At the PET-MAD-S 1.6 (machine-learned potential) level, Na2NiO2 (Immm, no. 71) (under uniaxial strain of +2% in the [100] direction) shows a volume of 12.3 Å³ per atom. Measurements on unstrained Na2NiO2 (Cmc21) find a volume of 11.84 Å³/atom (diffraction).
According to DFT-PBEsol, BaHfS3 (barium hafnium sulfide) (P4mm, no. 99) has a volume of 24.3 Å³ per atom.
According to PET-OMat-S (machine-learned potential), rhombohedral boron carbide has a volume of 7.4 Å³ per atom.
According to DFT (r2SCAN), Ni3AuCu2Sn2 (Pm, no. 6) (ε_biax = +2.4% in the (001) plane) has a volume of 14.3 Å³ per atom.
According to DFT-PBE, MgZnO2 (P3m1) (-1.5% uniaxial strain along [1-100]) has a volume of 12.2 Å³ per atom.
According to DFT-PBE, HfTiO4 (hafnium titanate) (P-42_1m, no. 113) (ε_biax = -1.6% in the (110) plane) has a volume of 11.4 Å³ per atom.
At the DFT-PBE level, Na3NbO8 (I-42m, no. 121) (ε_biax = -2% in the (001) plane) shows a volume of 12.9 Å³ per atom.
At the DFT-PBE level, CoNi4Si10 (Immm, no. 71) (ε_biax = -3% in the (100) plane) shows a volume of 12.8 Å³ per atom.
According to PET-OMat-S+D3(BJ) (machine-learned potential), SnPt2S6 (P-3m1, no. 164) (ε_biax = -1% in the (0001) plane) has a volume of 18.9 Å³ per atom.
According to MACE-MPA-0+D3(BJ) (machine-learned potential), rutile germania has a volume of 9.6 Å³ per atom. In the lab, it shows a volume of 9.20 Å³/atom (diffraction).
According to DFT (r2SCAN), Pd3IrPt2Ge3 (Pm, no. 6) (ε_biax = +1.5% in the (010) plane) has a volume of 15.5 Å³ per atom.
According to SevenNet-0 (machine-learned potential), LiMn2S4 (Fd-3m, no. 227) (under uniaxial strain of -2.25% in the [110] direction) has a volume of 17.0 Å³ per atom.
According to GFN1-xTB (tight binding), WNbS2Se2 (P3m1, no. 156) (ε_biax = +1.6% in the (0001) plane) has a volume of 18.0 Å³ per atom.
According to SevenNet-l3i5 (machine-learned potential), LuYZrTa (Pmm2, no. 25) (at p = 4 GPa) has a volume of 23.7 Å³ per atom.
According to DFT (LDA), RbN3 (rubidium azide) (P4/mmm, no. 123) has a volume of 17.7 Å³ per atom.
At the DFT (LDA) level, Li4PCl (R-3m, no. 166) (ε_biax = +2% in the (0001) plane) shows a volume of 17.6 Å³ per atom.